Computed values

Calculations on a two-dimensional structure of InSbSeTe2 with r²SCAN (remark: without LO-TO splitting) yield a highest Γ-point phonon frequency of 182 cm^-1.
With PBE+D4, we obtain for C (#148) a calculated band gap of 3.71 eV. Experimentally, C (diamond, Fd-3m) has a band gap of 5.45 eV.
With PBEsol, we obtain for RhCu3 (#67) (P = 6 GPa) a calculated band gap of 0.00 eV.
Calculations on Sr3Ni2O5F2 (#139) with PBE+U yield a formation enthalpy of -2.50 eV atom⁻¹.
Calculations on Ruddlesden-Popper Sr3Fe2O6 (+2.4% equibiaxial strain in (110), other strain components zero) with rigid-ion Morse (force field) yield an elastic strain energy of 12.45 meV/atom and a half-trace of the in-plane stress tensor (compression negative) of 5.617 GPa.
With SevenNet-0 (machine-learned potential), we obtain for Sr2MnO3 (#71) a bulk elastic modulus of 76 GPa.
Calculations on BaCdPF (P4/nmm) with r²SCAN yield an a-axis lattice constant of 4.347 angstrom, a cell length c of 9.527 angstrom, a density of 5.529 g/cm3 and a nearest-neighbor distance averaged over all atoms of 2.675 angstrom. When it is measured, a = 4.33 Å (powder).
With AM05, we obtain for LaScO3 (#156) (remark: without LO-TO splitting) a highest Γ-point phonon frequency of 577 cm^-1.
With LDA, we obtain for WSnSe4 (#156) an electronic DOS in a window of about ±0.2 eV centered on the Fermi energy of 0.299 states/eV per atom.
Calculations on RbCl (#221) (+1% equibiaxial strain in (110)) with PET-OMat-S (machine-learned potential) yield an elastic strain energy of 0.554 meV/atom and a half-trace of the in-plane stress tensor (compression negative) of 0.269 GPa.
With PET-OMat-S (machine-learned potential), we obtain for ZrNbO4 (P-4m2) a bulk elastic modulus of 163 GPa.
With SCAN, we obtain for Pb2HfTiO6 (#123) (P = 6 GPa) a calculated band gap of 2.01 eV.